Computed values

Calculations on D024 HfPd3 (P63/mmc) with B3LYP yield a lattice constant a of 5.704 Å and a lattice constant c of 9.373 Å. Experimentally, HfPd3 (P63/mmc) has a = 5.595, c = 9.192 Å (diffraction).

Calculations on Ni2VGa (Fm-3m) with r2SCAN yield a lattice constant a of 5.740 Å. When it is measured, a = 5.806 Å (diffraction).

Calculations on L12 Rh3Zr (Pm-3m) with revPBE yield a longitudinal speed of sound of 5.72 km/s, a transverse speed of sound of 3.20 km/s and a Debye temperature of 421 K. When Rh3Zr (Pm-3m) is measured, the Debye temperature is 436 K (calorimetric).

With HSEsol, we obtain for TbInO3 (P63cm) a volume of 13.8 Å³ per atom. As measured, it has a volume of 14.14 Å³/atom (273 K, diffraction).

Calculations on B2 CdTm with AM05 yield a bulk modulus of 67 GPa.

With PET-OMATPES (a learned potential that was trained on r2SCAN), at its own relaxed structure and not DFT's, we obtain for Heusler Co2FeGe (Fm-3m) a volume of 11.6 Å³ per atom.

Calculations on calcium gallate (Pna21) with HSEsol yield a theoretical least direct gap of 4.90 eV.

With HSE06+D3, we obtain for mercury indium sulfide (Fd-3m) a lattice constant a of 10.787 Å. Measurements on HgIn2S4 (Fd-3m) find a = 10.812 Å (spinel).

With r2SCAN+D3, we obtain for ε-iron monosilicide (P213) a static dielectric constant of 47.7. Experiment gives FeSi (P213) a static permittivity of 300 (single crystal, 20 K, infrared reflectivity with Kramers-Kronig analysis).

With revTPSS, we obtain for rock-salt BaO (Fm-3m) a TO phonon at Γ of 91.4 cm⁻¹. In experiments on BaO (Fm-3m), the zone-centre TO phonon is 132 cm⁻¹ (cubic).

Calculations on CaZnOS (P63mc) with PBEsol yield a formation energy of -1.92 eV per atom.

Calculations on zirconium silicon sulfide (P4/nmm) with PBE0 yield a volume of 16.8 Å³ per atom. In the lab, it shows a volume of 16.95 Å³/atom (diffraction).